Ag2BeSnSe4 (I-4), temperature: 300 | Boltzmann equation in r²SCAN | isotropic average of the lattice thermal conductivity at room temperature at the r2SCAN level 0.794 W/(m·K) | r2SCAN BTE phonon thermal conductivity κ$_{ph}$ in the direction of poorest heat conduction at room temperature 0.68 W/(m·K) | max/min LTC anisotropy at room temperature (DFT-r2SCAN + BTE) 1.26 | mean relative phonon linewidth at room temperature (BTE, r2SCAN) 4.48 % | fraction of the phonon thermal conductivity carried by interband tunneling at room temperature (r2SCAN BTE) 13.41 %
monoclinic zinc diarsenide, temperature: 300 | Boltzmann equation in r²SCAN | isotropic average of the lattice thermal conductivity at room temperature at the r2SCAN level 8.2 W/(m·K) | r2SCAN BTE phonon thermal conductivity κ$_{ph}$ in the direction of poorest heat conduction at room temperature 7.17 W/(m·K) | max/min LTC anisotropy at room temperature (DFT-r2SCAN + BTE) 1.43 | mean relative phonon linewidth at room temperature (BTE, r2SCAN) 1.02 % | fraction of the phonon thermal conductivity carried by interband tunneling at room temperature (r2SCAN BTE) 2.48 %
CdCuAgSiSe$_4$ (#7), temperature: 300 | Boltzmann equation in r²SCAN | isotropic average of the lattice thermal conductivity at room temperature at the r2SCAN level 1.06 W/(m·K) | r2SCAN BTE phonon thermal conductivity κ$_{ph}$ in the direction of poorest heat conduction at room temperature 0.96 W/(m·K) | max/min LTC anisotropy at room temperature (DFT-r2SCAN + BTE) 1.20 | mean relative phonon linewidth at room temperature (BTE, r2SCAN) 4.17 % | fraction of the phonon thermal conductivity carried by interband tunneling at room temperature (r2SCAN BTE) 11.76 %
magnesium zinc selenide (MgZn$_2$Se$_3$) (#36), temperature: 300 | Boltzmann equation in r²SCAN | isotropic average of the lattice thermal conductivity at room temperature at the r2SCAN level 11.8 W/(m·K) | r2SCAN BTE phonon thermal conductivity κ$_{ph}$ in the direction of poorest heat conduction at room temperature 10.99 W/(m·K) | max/min LTC anisotropy at room temperature (DFT-r2SCAN + BTE) 1.16 | mean relative phonon linewidth at room temperature (BTE, r2SCAN) 0.90 % | fraction of the phonon thermal conductivity carried by interband tunneling at room temperature (r2SCAN BTE) 1.04 %; vs experiment: MgZn2Se3 (alloy, P63mc): thermal conductivity = 2.287 W/(m K) (295 K, photopyroelectric calorimetry)
Ca3MgSe4 (Cmmm), temperature: 300 | Boltzmann equation in r²SCAN | isotropic average of the lattice thermal conductivity at room temperature at the r2SCAN level 5.4 W/(m·K) | r2SCAN BTE phonon thermal conductivity κ$_{ph}$ in the direction of poorest heat conduction at room temperature 4.89 W/(m·K) | max/min LTC anisotropy at room temperature (DFT-r2SCAN + BTE) 1.15 | mean relative phonon linewidth at room temperature (BTE, r2SCAN) 2.50 % | fraction of the phonon thermal conductivity carried by interband tunneling at room temperature (r2SCAN BTE) 6.00 %
copper cadmium aluminum telluride (CuCdAlTe$_3$) (#20), temperature: 300 | Boltzmann equation in r²SCAN | isotropic average of the lattice thermal conductivity at room temperature at the r2SCAN level 4.32 W/(m·K) | r2SCAN BTE phonon thermal conductivity κ$_{ph}$ in the direction of poorest heat conduction at room temperature 3.43 W/(m·K) | max/min LTC anisotropy at room temperature (DFT-r2SCAN + BTE) 1.43 | mean relative phonon linewidth at room temperature (BTE, r2SCAN) 1.38 % | fraction of the phonon thermal conductivity carried by interband tunneling at room temperature (r2SCAN BTE) 2.18 %
orthorhombic beryllium silicon nitride, temperature: 300 | Boltzmann equation in r²SCAN | isotropic average of the lattice thermal conductivity at room temperature at the r2SCAN level 144.79 W/(m·K) | r2SCAN BTE phonon thermal conductivity κ$_{ph}$ in the direction of poorest heat conduction at room temperature 139.97 W/(m·K) | max/min LTC anisotropy at room temperature (DFT-r2SCAN + BTE) 1.06 | mean relative phonon linewidth at room temperature (BTE, r2SCAN) 0.16 % | fraction of the phonon thermal conductivity carried by interband tunneling at room temperature (r2SCAN BTE) 0.19 %
hafnium tin oxide (Hf$_3$SnO$_8$) (#1), temperature: 300 | Boltzmann equation in r²SCAN | isotropic average of the lattice thermal conductivity at room temperature at the r2SCAN level 6.8 W/(m·K) | r2SCAN BTE phonon thermal conductivity κ$_{ph}$ in the direction of poorest heat conduction at room temperature 5.85 W/(m·K) | max/min LTC anisotropy at room temperature (DFT-r2SCAN + BTE) 1.27 | mean relative phonon linewidth at room temperature (BTE, r2SCAN) 1.69 % | fraction of the phonon thermal conductivity carried by interband tunneling at room temperature (r2SCAN BTE) 4.74 %
Zr$_8$O$_3$N (#10), temperature: 300 | Boltzmann equation in r²SCAN (remark: without scattering by electrons; metallic, and in good metals electrons carry most of the heat; the lattice part leaves out scattering by electrons, so may be too high) | isotropic average of the lattice thermal conductivity at room temperature at the r2SCAN level 19.2 W/(m·K) | r2SCAN BTE phonon thermal conductivity κ$_{ph}$ in the direction of poorest heat conduction at room temperature 16.76 W/(m·K) | max/min LTC anisotropy at room temperature (DFT-r2SCAN + BTE) 1.25
AlZnPS (#31), temperature: 300 | Boltzmann equation in r²SCAN | isotropic average of the lattice thermal conductivity at room temperature at the r2SCAN level 17.6 W/(m·K) | r2SCAN BTE phonon thermal conductivity κ$_{ph}$ in the direction of poorest heat conduction at room temperature 16.24 W/(m·K) | max/min LTC anisotropy at room temperature (DFT-r2SCAN + BTE) 1.17 | mean relative phonon linewidth at room temperature (BTE, r2SCAN) 0.97 % | fraction of the phonon thermal conductivity carried by interband tunneling at room temperature (r2SCAN BTE) 0.49 %
ordered CdSe$_{0.8}$S$_{0.2}$ (#160), temperature: 300 | Boltzmann equation in r²SCAN | isotropic average of the lattice thermal conductivity at room temperature at the r2SCAN level 6.6 W/(m·K) | r2SCAN BTE phonon thermal conductivity κ$_{ph}$ in the direction of poorest heat conduction at room temperature 6.52 W/(m·K) | max/min LTC anisotropy at room temperature (DFT-r2SCAN + BTE) 1.05 | mean relative phonon linewidth at room temperature (BTE, r2SCAN) 2.50 % | fraction of the phonon thermal conductivity carried by interband tunneling at room temperature (r2SCAN BTE) 2.00 %
GaAgTeSe (#9), temperature: 300 | Boltzmann equation in r²SCAN | isotropic average of the lattice thermal conductivity at room temperature at the r2SCAN level 1.09 W/(m·K) | r2SCAN BTE phonon thermal conductivity κ$_{ph}$ in the direction of poorest heat conduction at room temperature 1.03 W/(m·K) | max/min LTC anisotropy at room temperature (DFT-r2SCAN + BTE) 1.10 | mean relative phonon linewidth at room temperature (BTE, r2SCAN) 4.12 % | fraction of the phonon thermal conductivity carried by interband tunneling at room temperature (r2SCAN BTE) 8.72 %
CaNb2O4 (Pbcn), temperature: 300 | Boltzmann equation in r²SCAN | isotropic average of the lattice thermal conductivity at room temperature at the r2SCAN level 15.12 W/(m·K) | r2SCAN BTE phonon thermal conductivity κ$_{ph}$ in the direction of poorest heat conduction at room temperature 4.49 W/(m·K) | max/min LTC anisotropy at room temperature (DFT-r2SCAN + BTE) 4.90 | mean relative phonon linewidth at room temperature (BTE, r2SCAN) 0.66 % | fraction of the phonon thermal conductivity carried by interband tunneling at room temperature (r2SCAN BTE) 2.25 %
ScAlO$_3$ (scandium orthoaluminate) (#148), temperature: 300 | Boltzmann equation in r²SCAN | isotropic average of the lattice thermal conductivity at room temperature at the r2SCAN level 15.1 W/(m·K) | r2SCAN BTE phonon thermal conductivity κ$_{ph}$ in the direction of poorest heat conduction at room temperature 14.95 W/(m·K) | max/min LTC anisotropy at room temperature (DFT-r2SCAN + BTE) 1.02 | mean relative phonon linewidth at room temperature (BTE, r2SCAN) 1.36 % | fraction of the phonon thermal conductivity carried by interband tunneling at room temperature (r2SCAN BTE) 3.99 %
SrZn2O3 (Cmc21), temperature: 300 | Boltzmann equation in r²SCAN | isotropic average of the lattice thermal conductivity at room temperature at the r2SCAN level 4.51 W/(m·K) | r2SCAN BTE phonon thermal conductivity κ$_{ph}$ in the direction of poorest heat conduction at room temperature 3.51 W/(m·K) | max/min LTC anisotropy at room temperature (DFT-r2SCAN + BTE) 1.48 | mean relative phonon linewidth at room temperature (BTE, r2SCAN) 2.33 % | fraction of the phonon thermal conductivity carried by interband tunneling at room temperature (r2SCAN BTE) 5.64 %
MgTi$_2$O$_5$ (magnesium dititanate) (#15), temperature: 300 | Boltzmann equation in r²SCAN | isotropic average of the lattice thermal conductivity at room temperature at the r2SCAN level 7.18 W/(m·K) | r2SCAN BTE phonon thermal conductivity κ$_{ph}$ in the direction of poorest heat conduction at room temperature 6.77 W/(m·K) | max/min LTC anisotropy at room temperature (DFT-r2SCAN + BTE) 1.18 | mean relative phonon linewidth at room temperature (BTE, r2SCAN) 2.46 % | fraction of the phonon thermal conductivity carried by interband tunneling at room temperature (r2SCAN BTE) 10.85 %